First-principles data

PBE run on PbFCl-type BaFI, under uniaxial strain of -0.75% in the [110] direction finished: energy relative to the unstrained cell = 0.129 meV/atom, uniaxial stress, positive in tension = -0.196 GPa
PBE run on CPb₃ (Pm, monoclinic), uniaxial [100] strain of -3.6%, laterally clamped finished: density of states within about 0.4 eV of the Fermi level = 0.363 states/eV per atom
LDA run on WSn₂ReS₈ (P3m1, trigonal) (remark: doubtful: it includes the strain energy of another functional's geometry) finished: energy of formation = -0.41 eV/atom
PET-MAD-S 1.6 (machine-learned potential) run on Hf₂Ti₂Si₃Ge (Pm, monoclinic) finished: volume = 16.2 Å³/atom
PBE run on BaHfAl₄ (F4̄3m, cubic), +1% biaxial strain parallel to (111) finished: lattice constant a = 8.015 Å, density = 5.467 g/cm³, mean distance to the nearest neighbour = 2.967 Å, shortest distance from Al to its first shell of neighbours = 2.804 Å, longest distance from Al to its first shell of neighbours = 2.875 Å, strain normal to the (111) plane = -0.879 %
rev-vdW-DF2 run on Al₈Te₂Se₃S₃ (Cm, monoclinic), -0.75% biaxial strain parallel to (100) finished: mean electron mass = 0.46 m_e
LDA run on bcc elemental antimony finished: volume = 26.0 Å³/atom; vs lab value: Sb (R-3m): volume 29.96 Å³/atom (4 K, diffraction)
BLYP run on ZrW₃Si₄ (Pmm2, orthorhombic) (remark: doubtful: it includes the strain energy of another functional's geometry) finished: energy of formation = 0.12 eV/atom
SevenNet-0 (machine-learned potential) run on C₇Si₅ (Cm, monoclinic) finished: volume = 9.7 Å³/atom
PBE run on Ru2PdNiSi4 (Pm) finished: energy of formation = -0.56 eV/atom
LDA run on CCOC (I4/mmm, tetragonal), +2% biaxial strain parallel to (001) (remark: doubtful) finished: mean in-plane stress, positive in tension = 4.354 GPa
rev-vdW-DF2 run on PbZnO2 (P4mm), +2.4% uniaxial strain along [110] finished: mean transverse strain = -1.116 %